Simulation summary

Calculations on ordered HgSe0.5Te0.5 (P-4m2) with GGA-PBE yield a minimum optical phonon frequency ω_min at the Γ point (imaginary modes negative) of 18.31 cm^-1.

With revPBE, we obtain for an atomically thin sheet of MoS2 (molybdenum sulfide) (in-plane strain: +0.8%, biaxial) an ionization potential (IP) of 5.84 eV.

Calculations on InBSb2 (P-4m2) (+3% [001] uniaxial strain) with PET-OMat-S (machine-learned potential) yield an E(ε) − E(0) of 2.788 meV atom⁻¹ and a σ (uniaxial, tension positive) of 1.234 GPa.

With PET-MAD-S 1.6 (machine-learned potential), we obtain for Al5PAs3Sb (Cm) an E_f of -0.54 eV/atom.

With revTPSS, we obtain for ordered Sn0.5Ge0.5O2 (Pnc2) ((001) in-plane biaxial strain of +3%) an electron band mass of 0.15 m_0.

Calculations on La2GaAlO6 (lanthanum gallium aluminum oxide) (R-3) with r²SCAN yield a computed minimum direct band gap of 4.854 eV.

With GGA-PBE, we obtain for intermetallic Ti7Nb (Im-3m) a volume per atom of 17.2 Å^3/atom.

Calculations on Mg2SnSiAs4 (I-4) ((110) plane strained biaxially by -3%, remaining dimensions unchanged) with GGA-PBEsol yield an E(ε) − E(0) of 19.75 meV atom⁻¹ and an average in-plane stress (tensile positive) of -4.257 GPa.

Calculations on MgZn2O3 (P63mc) with PBE0 yield a computed minimum direct band gap of 3.701 eV. In experiments on MgZn2O3 (alloy, P63mc), the band gap is 3.99 eV (film, optical transmission).

Calculations on Ge2CO6 (C222) (constrained to the Si2CO6 lattice) with GGA-PBEsol (remark: doubtful) yield a direction-averaged hole mass mh (harmonic mean) of 3.024 m_0.

Calculations on CuMg4As3 (copper magnesium arsenide) (P-6m2) with GGA-PBEsol yield a volume per atom of 21.0 Å^3/atom.

Calculations on Mg3CdN2I2 (Cmm2) (+0.8% uniaxial strain along [010]) with PET-OMat-S (machine-learned potential) yield an E(ε) − E(0) of 0.445 meV atom⁻¹ and a σ (uniaxial, tension positive) of 0.783 GPa.

Calculations on LaAlO3 (lanthanum aluminum oxide) (I4/mcm) (+1% [001] uniaxial strain) with PET-MAD-S 1.6 (machine-learned potential) yield an E(ε) − E(0) of 0.806 meV atom⁻¹ and a σ (uniaxial, tension positive) of 2.360 GPa.

With SCAN, we obtain for Hf3TiN4 (R-3m) (+2.4% biaxial strain in the (10-10) plane) an average DOS within approximately ±0.2 eV of the Fermi level of 0.333 states/eV per atom.

Calculations on MgHfSi2O7 (C2) ((010) in-plane biaxial strain of +1.2%) with r2SCAN+D3(BJ)-ATM yield a computed minimum direct band gap of 5.610 eV.

Calculations on intermetallic FePt2Ni2 (Imm2) with EAM (force field) yield a minimum optical phonon frequency ω_min at the Γ point (imaginary modes negative) of 65.74 cm^-1.